We ran HSE06 on yttrium nickel tin germanide (Y2Ni3SnGe4) [P-4m2, #115] and found that its V/N is 17.1 Å³/atom.
When C5H16N2O10P2 [P-1, #2] (at a pressure of 1 GPa) is calculated with r2SCAN+D3(BJ) (remark: doubtful: the cell isn't fully relaxed), the V/N is 8.1 Å³/atom. As measured, C5H16N2O10P2 (P-1) at ambient pressure has a volume of 8.76 Å³/atom (193 K, diffraction).
When the Cu-Ag-Al compound Cu4Ag2Al9 [C2/m, #12] (uniaxially strained by -0.75% along [010]) is calculated with r²SCAN, the V/N is 14.7 Å³/atom.
When CdSn3Zn2O6 [Cmm2] is calculated with rev-vdW-DF2, the V/N is 17.6 Å³/atom.
When aluminum zirconium titanium oxide (Al4ZrTi2O12) [R-3, #148] (uniaxially strained by -3% along [11-20]) is calculated with r²SCAN, the V/N is 9.7 Å³/atom.
When GeF4 [Fdd2] is calculated with r2SCAN+D3(BJ) (remark: doubtful: it relaxed to a cell whose proportions differ from the given one's by over 8%), the V/N is 15.5 Å³/atom. Measurements on GeF4 (I-43m) find a volume of 16.50 Å³/atom (diffraction).
We ran r²SCAN on CuBSSe [Cc, #9] and found that its V/N is 15.4 Å³/atom.
When UCoGa5 [P4/mmm] (+3% uniaxial strain along [001]) is calculated with HSE06, the V/N is 16.9 Å³/atom. In the lab, unstrained UCoGa5 (P4/mmm) shows a volume of 17.21 Å³/atom (diffraction).
When WTiMo2Te8 [Imm2] (-2.4% uniaxial strain along [010]) is calculated with r2SCAN+rVV10, the V/N is 25.6 Å³/atom.
We ran PBEsol on the Ru-Al-Co compound Ru3AlCo3 [R3m, #160] (remark: not the ground state) and found that its V/N is 12.3 Å³/atom.
When PdNi2AsTe [P21/m, #11] is calculated with r²SCAN, the V/N is 16.8 Å³/atom.
When the Ti-W compound TiW7 [P4/mmm, #123] is calculated with r²SCAN, the V/N is 15.9 Å³/atom.